C12H16Cl4N2O6Pt (P-1): calculated and measured properties

Volume
- lab: 11.36 Å³/atom (173 K, diffraction)
- calculated, HSE06+D3(BJ): 11.2 Å³/atom
- calculated, PET-MAD-S 1.6+D3(BJ) (machine-learned potential): 10.99 Å³/atom
- calculated, rVV10: 11.07 Å³/atom
- calculated, r2SCAN+D3(BJ): 10.92 Å³/atom
- calculated, LDA: 9.7 Å³/atom
- calculated, r2SCAN+rVV10: 10.79 Å³/atom